Calculated properties

[r2SCAN] Cs2NaFeH6 [P-3m1]: calculated Eg^dir = 1.26 eV
[HSE06] Al₂SrSb₂O₇ [R32]: calculated Eg^dir = 4.70 eV, calculated band gap with SOC = 4.37 eV, calculated smallest direct gap including spin–orbit coupling (SOC) = 4.69 eV
[HSE06] colquiriite-type CrCaLiF₆: calculated Eg^dir = 6.06 eV
[HSE06] TlCsF₂ [C2/m]: calculated Eg^dir = 4.85 eV, calculated band gap with SOC = 4.57 eV, calculated smallest direct gap including spin–orbit coupling (SOC) = 4.68 eV
[HSE06] CdMg₂Cl₆ [C2/m]: calculated Eg^dir = 5.76 eV, calculated band gap with SOC = 5.64 eV
[HSE06] rubidium hexafluoromanganate(IV) (Rb₂MnF₆) [P6₃mc]: calculated Eg^dir = 5.78 eV
[HSE06] IrCoLaRaO₆ [P1]: calculated Eg^dir = 1.25 eV
[HSE06] ZrLa₃K₃O₈ [R-3m]: calculated Eg^dir = 5.01 eV, calculated band gap with SOC = 4.93 eV
[r2SCAN] TiBeNa₂S₄ [I-4]: calculated Eg^dir = 2.58 eV
[HSE06] UYTl₂S₄ [P2/m]: calculated Eg^dir = 0.99 eV
[HSE06] W3MoTe4Se4 [P-6m2]: calculated Eg^dir = 0.64 eV, calculated band gap with SOC = 0.31 eV, calculated smallest direct gap including spin–orbit coupling (SOC) = 0.31 eV
[r2SCAN] Zn₂Te₂O₇ [P1]: calculated Eg^dir = 2.36 eV, calculated band gap with SOC = 2.23 eV
[HSE06] TaFeRuAl [F-43m]: calculated Eg^dir = 1.36 eV, calculated band gap with SOC = 1.12 eV, calculated smallest direct gap including spin–orbit coupling (SOC) = 1.17 eV
[r2SCAN+rVV10] ScSAt [Pmmn]: calculated Eg^dir = 1.57 eV, calculated band gap with SOC = 1.07 eV, calculated smallest direct gap including spin–orbit coupling (SOC) = 1.10 eV
[HSE06] CsCr2ZrO8 [P-3m1]: calculated Eg^dir = 0.41 eV
[HSE06] VSnTlI₆ [P312]: calculated Eg^dir = 0.79 eV, calculated band gap with SOC = 0.55 eV
[HSE06] ScAuS₂ [R3m]: calculated Eg^dir = 2.37 eV, calculated band gap with SOC = 1.43 eV, calculated smallest direct gap including spin–orbit coupling (SOC) = 2.30 eV
[HSE06] skutterudite Ru₄CeP₁₂: calculated Eg^dir = 0.37 eV; vs measured: optical gap 0.2 eV (filled skutterudite, optical)
[HSE06] Bi₂CuCs₅ [R-3m]: calculated Eg^dir = 1.54 eV, calculated band gap with SOC = 0.88 eV, calculated smallest direct gap including spin–orbit coupling (SOC) = 1.17 eV
[HSE06] Ce₂Li₂O₂TeSe [P4mm]: calculated Eg^dir = 2.69 eV
[HSE06] C3H4N6O2 [P21/c]: calculated Eg^dir = 4.59 eV, calculated band gap with SOC = 4.59 eV
[HSE06] NpCa₂Li₃S₆ [C2/m]: calculated Eg^dir = 2.12 eV
[HSE06] ScBeKF₆ [P2₁/m]: calculated Eg^dir = 8.68 eV, calculated band gap with SOC = 8.68 eV
[HSE06] CrBaCsH₆ [P3m1]: calculated Eg^dir = 4.31 eV
[HSE06] InHgSeI [P3m1]: calculated Eg^dir = 1.36 eV, calculated band gap with SOC = 1.23 eV, calculated smallest direct gap including spin–orbit coupling (SOC) = 1.23 eV
[r2SCAN+U] Sr3LaMn2W2O12 [P1]: calculated Eg^dir = 1.41 eV, calculated band gap with SOC = 1.31 eV
[r2SCAN] Ag2ScGaS4 [I-4]: calculated Eg^dir = 2.39 eV
[r2SCAN+rVV10] KSnSb [P63mc]: calculated Eg^dir = 0.63 eV, calculated band gap with SOC = 0.46 eV; vs measured: band gap 0.54 eV (powder, diffuse reflectance)
[HSE06] CoLiK₂Cl₆ [P-3m1]: calculated Eg^dir = 3.52 eV, calculated band gap with SOC = 3.26 eV
[HSE06] C₃₆H₃₆N₂Si₂ [P-1]: calculated Eg^dir = 2.25 eV, calculated band gap with SOC = 2.22 eV
[r2SCAN+rVV10] NaAgSnCl4 [Imma]: calculated Eg^dir = 3.05 eV, calculated band gap with SOC = 2.84 eV
[HSE06] MgPSe2S [C2/m]: calculated Eg^dir = 3.15 eV, calculated band gap with SOC = 3.11 eV